tetragonal CsO2(001) slab, 10.7-Å-thick slab by r2SCAN -> electron work function 4.41 eV
FeSe [P63/mmc], (10-10) surface, 9.7 Å film by PBEsol -> electron work function 4.96 eV; vs observed: FeSe (P4/nmm): work function = 5.05 eV (on the (001) face, by laser photoemission, on a cleaved crystal)
TaW2(10-10) slab [P-3m1], 7.9-Å-thick slab by revPBE -> electron work function 4.15 eV
rhombohedral Bi(0001) slab [R-3m], 7.8-Å-thick slab by PBE -> electron work function 4.15 eV; vs observed: Bi (R-3m): work function = 4.22 eV (relatively uncertain, photoemission)
delta′-NbN(10-10) slab [P63/mmc], 5.2-Å-thick slab by PBEsol -> electron work function 3.51 eV; vs observed: NbN (phase not stated): work function = 3.92 eV
WRu [R-3m], (11-20) surface, 4.1 Å film by PBE -> electron work function 4.06 eV
SnBi [Cmce], (001) surface, 9.7 Å film by PBE -> electron work function 3.89 eV
HfTi3(100) slab [Imm2], 6.0-Å-thick slab by revPBE -> electron work function 2.46 eV
AuCuSn2(010) slab [Imm2], 5.2-Å-thick slab by PBEsol -> electron work function 4.44 eV
ThCr2Si2-type BaFe2As2(100) slab, 11.7-Å-thick slab by PBEsol (remark: doubtful) -> electron work function 3.81 eV; vs observed: BaFe2As2 (122-type iron arsenide, I4/mmm): work function = 1.8 eV ((001) face, photoemission spectroscopy)
CuGaAl(110) slab [F-43m], 12.2-Å-thick slab by LDA -> electron work function 4.73 eV
MgMnGe, (001) slab, t ≈ 13 Å, outermost Mg atoms replaced with Cd by r2SCAN (remark: doubtful) -> electron work function 4.07 eV
TaC, (11-20) slab, thickness t ≈ 8 Å by PBEsol -> electron work function 4.05 eV
TiWCr2C2(110) slab [P4mm], 8.5-Å-thick slab by PBEsol (remark: doubtful) -> electron work function 4.63 eV
TiVO4(100) slab [I-4m2], 3.8-Å-thick slab by PBE -> electron work function 4.74 eV
YB6(111) slab [Pm-3m], 11.8-Å-thick slab by PBEsol -> electron work function 4.37 eV; vs observed: YB6 (Pm-3m): work function = 2.22 eV (extrapolated to 0 K; increases linearly with temperature, thermionic emission)
rhombohedral graphite (C) [R-3m], nanosheet, 1L by HSE06 (remark: doubtful) -> electron work function 4.30 eV; vs observed: C (graphene monolayer, P63/mmc): work function = 4.4 eV (monolayer, UPS)
CaAl2Si2(11-20) slab [P-3m1], 6.2-Å-thick slab by LDA -> electron work function 4.29 eV
Bi2Te3-type In2Te3 [R-3m], sheet, 3 layers by r2SCAN+D4 -> electron work function 5.52 eV
epsilon-FeSi(001) slab [P213], 6.6-Å-thick slab by PBEsol -> electron work function 4.58 eV
Bi2Sb2S3Te3, Pb substituting for Sb (site 1 of 2) in a sheet, sublattice concentration 1/4 by PBE -> electron work function 5.53 eV
Sb2SeTe2, As substituting for Se (6-fold site) in a sheet, sublattice concentration 1/4 by PBEsol (remark: doubtful) -> electron work function 5.03 eV
TiSi(100) slab [Cmmm], 14.5-Å-thick slab by PBEsol -> electron work function 3.87 eV
GeGaSbTe4 [R3m], sheet, 1 layer by LDA (remark: doubtful) -> electron work function 5.06 eV